Task: estimate the r2SCAN result for Ge₆S₅Se (C2/m).
Answer: ⟨d⟩ from the Ge site to its 6 NNs 2.726 Å

Task: estimate the r²SCAN+D3(BJ) result for Al2HfN2 (R-3m).
Answer: calculated electronic band gap 0.0 eV

Task: estimate the PBEsol result for BeHg₃S₂Se₂ (Fmm2).
Answer: isotropic aggregate VS 1.698 km s⁻¹ and Debye temperature (elastic) 198.4 K

Q: What does SevenNet-l3i5 (machine-learned potential) give for BaLiN (I4mm)?
A: The lowest q = 0 optical phonon frequency ν_opt (minus sign if imaginary) is -151.0 1/cm.

Task: estimate the r2SCAN result for V₃C₂Si (P6₃/mmc).
Answer: e-ph resistivity at 300 K (I ∥ ab) 31.24 μΩ·cm, phonon-limited electrical resistivity ρc at 300 K 101.4 μΩ·cm, electron-phonon coupling parameter 0.754 and electron mean free path at 300 K 2.890 nm

Q: What does LDA give for InBiS3 (C2/m) (remark: without LO-TO splitting)?
A: The highest optical phonon frequency at Γ is 300 1/cm.

When unstrained C (Fd-3m) is measured, the volume is 5.67 Å³/atom (diffraction).
Q: What does PET-OMat-S+D3(BJ) (machine-learned potential) give for cubic diamond (C) (under biaxial strain of +3% in the (110) plane)?
A: The cell volume per atom is 6 Å³ per atom.

Task: estimate the r2SCAN result for Ca₃ZnO₄ (I4/mmm) (remark: doubtful).
Answer: hole conductivity effective mass (directional harmonic mean) 1.105 m_0

Task: estimate the AM05 result for NaBa₂AgBr₆ (R3) (at 0.5 GPa).
Answer: cell volume per atom 34 Å³ per atom

Task: estimate the MACE-MPA-0 (machine-learned potential) result for InGaPAs (P3m1).
Answer: lowest q = 0 optical phonon frequency ν_opt (minus sign if imaginary) 33.60 1/cm

Task: estimate the HSE06 result for Ti6RhNi (Pm-3).
Answer: lowest q = 0 optical phonon frequency ν_opt (minus sign if imaginary) 99.47 1/cm

Q: What does HSE06 give for MgCd₄Te₅ (I4̄m2) (under biaxial strain of -1% in the (001) plane)?
A: The cell volume per atom is 35 Å³ per atom.